DFT results

Within r²SCAN, w-BN (P63mc, No. 186) (remark: doubtful: it includes the strain energy of another functional's geometry) is found to have an E_f of -1.3 eV atom⁻¹. In experiments on it, the formation enthalpy is -1.36 eV/atom (w-BN (wurtzitic), 298 K, derived from measured w-BN to h-BN transformation enthalpy, differential scanning calorimetry). Within LDA, Mo2SSe3 (C2/m, No. 12) is found to have an E_f of -0.8 eV atom⁻¹. A two-dimensional crystal of Ge2SeTe (P21/m, No. 11) (1 layer thick) was studied in rev-vdW-DF2, where its E_f equals -0.1 eV atom⁻¹. Within GGA-PBEsol, NiB (Pnma) is found to have an E_f of -0.3 eV atom⁻¹. As measured, NiB (Cmcm) has a formation enthalpy of -46 kJ/mol, or -0.2384 eV/atom (quoted from thermochemical reference data). Within SevenNet-l3i5 (machine-learned potential), AsP (C2, No. 5) (remark: doubtful: it includes the strain energy of another functional's geometry) is found to have an E_f of 0.1 eV atom⁻¹. Within PET-OMAD-S (machine-learned potential), MnP-type IrSi (Pnma) is found to have an E_f of -0.7 eV atom⁻¹. Measurements on it find a formation enthalpy of -127.6 kJ/mol (powder, high-temperature mixing calorimetry). Within GGA-PBE, Tl3GaAl4 (R-3m) (remark: doubtful: it includes the strain energy of another functional's geometry) is found to have an E_f of 0.3 eV atom⁻¹. EuS (Fm-3m, No. 225) was studied in GGA-PBEsol, where its E_f equals -2.3 eV atom⁻¹. In the lab, it shows a formation enthalpy of -443.5 kJ/mol. Within PBEsol+D3(BJ), RbHg4As3 (P4/mmm) (remark: doubtful: it includes the strain energy of another functional's geometry) is found to have an E_f of 0.0 eV atom⁻¹. Sn5SeTe4 (R-3m, No. 166) was studied in GGA-PBEsol, where its E_f equals -0.3 eV atom⁻¹. Sc3In2N5 (R-3m, No. 166) was studied in GGA-PBE (remark: doubtful: it includes the strain energy of another functional's geometry), where its E_f equals -1.0 eV atom⁻¹. Within GGA-PBEsol, RuNiAl2 (P4/mmm) is found to have an E_f of -0.7 eV atom⁻¹. Sn3S2Se3Te (Cm, No. 8) was studied in LDA (remark: doubtful: it includes the strain energy of another functional's geometry), where its E_f equals -0.3 eV atom⁻¹. Zn3Se2S (Imm2, No. 44) was studied in GGA-PBE, where its E_f equals -0.7 eV atom⁻¹. Within GGA-PBE, WMoO6 (Pm, No. 6) (remark: doubtful: it includes the strain energy of another functional's geometry) is found to have an E_f of -2.0 eV atom⁻¹. Within GGA-PBE, Sn2STe (R-3m, No. 166) is found to have an E_f of -0.3 eV atom⁻¹. Within MACE-MPA-0 (machine-learned potential), Li2N2S3O3 (C2) is found to have an E_f of -0.5 eV atom⁻¹. Within PET-OMat-S (machine-learned potential), SnSi2Ge3 (P3m1, No. 156) is found to have an E_f of 0.1 eV atom⁻¹. Within GGA-PBE, MoAu5 (P-3m1, No. 164) is found to have an E_f of 0.3 eV atom⁻¹. Within GGA-PBE, CoNi3GeSi3 (Pm, No. 6) (remark: doubtful: it includes the strain energy of another functional's geometry) is found to have an E_f of -0.4 eV atom⁻¹. InAlO3 (Cm) was studied in GGA-PBEsol, where its E_f equals -2.2 eV atom⁻¹. In2GaSe2S (Cm, No. 8) was studied in LDA (remark: doubtful: it includes the strain energy of another functional's geometry), where its E_f equals -0.5 eV atom⁻¹. Ni4AuCuSn2 (R-3m, No. 166) was studied in LDA (remark: doubtful: it includes the strain energy of another functional's geometry), where its E_f equals -0.1 eV atom⁻¹. Sc2SeTe2 (R-3m) was studied in SevenNet-0 (machine-learned potential) (remark: doubtful: it includes the strain energy of another functional's geometry), where its E_f equals -1.4 eV atom⁻¹. InGaSe2 (R3m, No. 160) was studied in PBEsol+D3(BJ) (remark: doubtful: it includes the strain energy of another functional's geometry), where its E_f equals -0.4 eV atom⁻¹. Within GGA-PBEsol, LaBr2Cl (Pm, No. 6) is found to have an E_f of -2.3 eV atom⁻¹. Within MACE-MPA-0 (machine-learned potential), HfNbCrN3 (P3m1, No. 156) is found to have an E_f of -1.1 eV atom⁻¹. Ga5N4As (Cm) was studied in PBE+D3(BJ) (remark: doubtful: it includes the strain energy of another functional's geometry), where its E_f equals -0.3 eV atom⁻¹. Mo4ReS10 (Cm, No. 8) was studied in MACE-MPA-0 (machine-learned potential) (remark: doubtful: it includes the strain energy of another functional's geometry), where its E_f equals -0.7 eV atom⁻¹. Within PBEsol+D3, TlGa3Ge4Te4 (Cm) (remark: doubtful: it includes the strain energy of another functional's geometry) is found to have an E_f of -0.2 eV atom⁻¹. Ti3CN2 (P21/m) was studied in SevenNet-0 (machine-learned potential), where its E_f equals -1.5 eV atom⁻¹. Within r2SCAN+D3(BJ), PbZrBr6 (P312, No. 149) is found to have an E_f of -1.6 eV atom⁻¹.